Simulation summary

* Fe4TbC (P6/mmm, no. 191): r2SCAN meta-GGA (remark: 4f moments left out) largest atomic moment 2.86 μB, magnetisation 0.00 T, size of the spin polarisation at Fermi level 0.00 %, lead of parallel spins over the best other order -59 meV per magnetic atom
* magnesium chromate (MgCrO4) (Cmcm, no. 63): r2SCAN meta-GGA energy of formation -2.3 eV per atom [experiment: MgCrO4 (phase not stated): formation enthalpy = -318.3 kcal/mol, or -2.3 eV/atom]
* Cr23C6-type Fe23B6: r²SCAN+DMFT at 600 K with a fixed double counting, paramagnetic, with an assumed rate for phonons resistivity at 600 K by DMFT 85 μΩ cm, Seebeck coefficient at 600 K by DMFT -1.8 μV/K
* Ga2Ag2SeS3 (C2, no. 5): Boltzmann equation in r²SCAN+rVV10 share of the lattice thermal conductivity that is tunnelling between modes at 300 K by the Boltzmann equation in r2SCAN 20.05 %, ratio of the best direction's lattice thermal conductivity to the worst's at 300 K by the Boltzmann equation in r2SCAN 1.15, lattice thermal conductivity in its worst direction at 300 K by the Boltzmann equation in r2SCAN 0.60 W/(m K), mean width of the phonons, as a share of their frequency, at 300 K by the Boltzmann equation in r2SCAN 4.33 %, mean lattice thermal conductivity at 300 K by the Boltzmann equation in r2SCAN 0.64 W/(m K)
* Ca4Ti3SnSi4O20 (P-1): r2SCAN meta-GGA lattice thermal conductivity along a at 300 K by the Boltzmann equation in r2SCAN 2.36 W/(m K), lattice thermal conductivity along b at 300 K by the Boltzmann equation in r2SCAN 2.60 W/(m K), lattice thermal conductivity along c at 300 K by the Boltzmann equation in r2SCAN 2.24 W/(m K), free path beyond which half of the heat is carried at 300 K by the Boltzmann equation in r2SCAN 4.0 nm, mean lattice thermal conductivity with one isotope of each element at 300 K by the Boltzmann equation in r2SCAN 2.36 W/(m K), share of the heat-carrying phonons' scattering that is by four-phonon collisions at 300 K by the Boltzmann equation in r2SCAN 14.7 %
* TaHf2B6 (P6/mmm, no. 191), (10-10) slab: r2SCAN meta-GGA surface energy 2.8 J/m²
* RaMn2O9P2 (C2, no. 5): Boltzmann equation in r²SCAN+U (remark: without scattering by spins) ratio of the best direction's lattice thermal conductivity to the worst's at 300 K by the Boltzmann equation in r2SCAN+U 3.40, lattice thermal conductivity in its worst direction at 300 K by the Boltzmann equation in r2SCAN+U 1.25 W/(m K), mean lattice thermal conductivity in r2SCAN+U at 300 K 2.73 W/(m K)
* Al2Zn3Se6 (R3, no. 146): ensemble Monte Carlo (on r²SCAN's valleys corrected by HSE06) mean velocity of electrons over their first 50 nm at 100 kV/cm 2.64 10⁷ cm/s, drift velocity of electrons at 100 kV/cm 0.94 10⁷ cm/s
* CoFe3 (P4/mmm, no. 123): r²SCAN, from the optical spectrum plasma energy of the free electrons 6.31 eV
* GaCa2N (Cmcm, no. 63): Meep, on r²SCAN wire-grid extinction ratio at 193 nm 8.1 dB, wire-grid transmittance at 193 nm 21 %
* grattarolaite (Fe3O3(PO4)) (R3m): r2SCAN meta-GGA largest atomic moment 3.71 μB, magnetisation 0.00 T, lead of parallel spins over the best other order -247 meV per magnetic atom [experiment: ordered moment = 4.14 μB (for Fe, at 4.5 K, by neutron diffraction, on a powder)]
* Y2TeS2 (Immm, no. 71): phonons at Γ and the response to a field (r²SCAN+rVV10) static permittivity, as AMSET was given it 13.2, polar phonon's effective energy 31 meV
* Al2SiS (I-42d, no. 122): HSE06 hybrid DFT energy of formation -0.4 eV per atom
* AuMgNa (Pnma, no. 62): r²SCAN, from the Fermi surface mean plasma frequency 5.05 eV
* Cd5Au3Rb (Cmcm, no. 63), (110) slab: r2SCAN meta-GGA work function 3.5 eV
* Li2BaSiTe4 (I-42m): HSE06 hybrid DFT calculated band gap 1.4 eV
* klockmannite copper(II) selenide (P63/mmc, no. 194): r2SCAN meta-GGA density 5.95 g/cm³, energy above competing phases 22 meV/atom, cohesive energy 3.39 eV/atom, states at Fermi level 0.29 per eV per atom [experiment: density = 5.99 g/cm³ (klockmannite, natural mineral), cohesive energy = 603 kJ/mol (heats of formation)]
* SnIn5Sb3Te (P1, no. 1): Boltzmann equation in r²SCAN+rVV10 share of the lattice thermal conductivity that is tunnelling between modes at 300 K by the Boltzmann equation in r2SCAN 2.00 %, mean width of the phonons, as a share of their frequency, at 300 K by the Boltzmann equation in r2SCAN 1.40 %
* Ag2Pd5Nb (I4/mmm, no. 139): linear response in r²SCAN electron-phonon coupling λ in r2SCAN 0.15
* Rb2Te2 (P-62m, no. 189): r²SCAN+D3 bulk modulus 14 GPa
* SnMg2SiN4 (Pmn21, no. 31): r2SCAN meta-GGA volume 12 Å³ per atom
* Ti2LiO4 spinel: r2SCAN meta-GGA (remark: the magnetic order is undecided) largest atomic moment 0.20 μB, magnetisation 0.09 T, size of the spin polarisation at Fermi level 23 %, lead of parallel spins over the best other order 4 meV per magnetic atom
* Nb5Si4 (P41212): r²SCAN, from the optical spectrum plasma energy of the free electrons 2.68 eV
* TiHg2O4 (P4322, no. 95): HSE06 hybrid DFT energy of formation -1.4 eV per atom
* half-Heusler LiZnAs (F-43m): phonons at Γ and the response to a field (r²SCAN+rVV10) static permittivity, as AMSET was given it 15.5, polar phonon's effective energy 33 meV
* Mg2Ni2Ge (Immm): r2SCAN meta-GGA energy of formation -0.3 eV per atom
* RuTa2O7F (Cmmm), (110) surface: r2SCAN meta-GGA surface energy 0.8 J/m²
* ZnCdTe2 (I-42d, no. 122), carriers: electrons: PBEsol, with the gap widened to HSE06's electronic permittivity with the gap widened to HSE06's 7.4, static permittivity with the gap widened to HSE06's 10.3
* LuLiTeS (P3m1, no. 156), temperature: 300, mass of: Li, mass: 107.9: Boltzmann equation in r²SCAN+rVV10, with Li's mass set to 107.9 share of the lattice thermal conductivity that is tunnelling between modes at 300 K by the Boltzmann equation in r2SCAN, with one element's mass changed 1.78 %, share of the heat-carrying phonons' scattering that is by four-phonon collisions at 300 K by the Boltzmann equation in r2SCAN, with one element's mass changed 10.0 %, free path beyond which half of the heat is carried at 300 K by the Boltzmann equation in r2SCAN, with one element's mass changed 61.2 nm, lattice thermal conductivity along a at 300 K by the Boltzmann equation in r2SCAN, with one element's mass changed 4.13 W/(m K), lattice thermal conductivity along b at 300 K by the Boltzmann equation in r2SCAN, with one element's mass changed 4.13 W/(m K), lattice thermal conductivity along c at 300 K by the Boltzmann equation in r2SCAN, with one element's mass changed 2.03 W/(m K)
* Ge2SeS2 (Cc, no. 9), gap: HSE06, wavelength: 589, thickness: 500: r²SCAN+rVV10 calculated Kane energy of the transition across the least direct gap 0.03 eV
* Fe6ZrGe6 (P6/mmm, no. 191), (0001) slab: r2SCAN meta-GGA work function 5.1 eV
* iron trialuminide (FeAl3) (P42/mnm, no. 136): Boltzmann equation in the hybrid HSE06 share of the lattice thermal conductivity that is tunnelling between modes at 300 K by the Boltzmann equation in HSE06 3.74 %, ratio of the best direction's lattice thermal conductivity to the worst's at 300 K by the Boltzmann equation in HSE06 1.24, lattice thermal conductivity in its worst direction at 300 K by the Boltzmann equation in HSE06 8.92 W/(m K), mean width of the phonons, as a share of their frequency, at 300 K by the Boltzmann equation in HSE06 0.97 %, mean lattice thermal conductivity in HSE06 at 300 K 10.34 W/(m K) [experiment: FeAl3 (C2/m): thermal conductivity = 7.95 W/(m K) (thin reaction layer between steel and cast Al)]